Calculated properties

hexagonal Sc3In (P63/mmc) / HSE06 (remark: doubtful: the k-mesh, or the interpolation on it, may be too coarse) / electronic density of states near the Fermi level (within about 0.2 eV) 1.233 states/eV per atom
Ca₃Ag₂Si (#123), cell parameters taken from Ca₃Ag₂Ga / LDA / electronic density of states near the Fermi level (within about 0.2 eV) 0.482 states/eV per atom
Ta3Nb2 (I4/mmm) / HISS / electronic density of states near the Fermi level (within about 0.2 eV) 1.127 states/eV per atom
Mo, +1.6% equibiaxial strain in (110) / r2SCAN+D3(BJ) / electronic density of states near the Fermi level (within about 0.2 eV) 0.573 states/eV per atom / mean Fermi velocity ⟨v_F⟩ 8.194 10⁵ m/s / orientationally averaged unscreened plasma frequency 8.624 eV / orientation-averaged ρλ product 6.237 10⁻¹⁶ Ω m² / E_strain 11.29 meV atom⁻¹ / average in-plane stress (tensile positive) 7.067 GPa [observed: Mo (Im-3m): product of resistivity and mean free path = 7.7 10⁻¹⁶ Ω m² (film, 295 K, by Fuchs' model, Fuchs-Sondheimer fit of resistivity against thickness); unstrained Mo (Im-3m): plasma energy = 5.78 eV (from infrared Drude fit, optical)]
Ge₃S₄Se₂ (#156) / LDA / electronic density of states near the Fermi level (within about 0.2 eV) 0.158 states/eV per atom
Ag₂CuZn (#99), cell parameters taken from Ir₂CuZn / r2SCAN+rVV10 / electronic density of states near the Fermi level (within about 0.2 eV) 0.260 states/eV per atom
Ca2AgGa (Fm-3m) / r2SCAN+SOC / electronic density of states near the Fermi level (within about 0.2 eV) 0.611 states/eV per atom / mean Fermi velocity ⟨v_F⟩ 6.492 10⁵ m/s
FeSnF₆ (#148) / r2SCAN+rVV10 / electronic density of states near the Fermi level (within about 0.2 eV) 0.637 states/eV per atom / electron spin polarization in an energy window around E_F -97.77 % / highest spin magnetic moment among all atomic sites 3.623 μB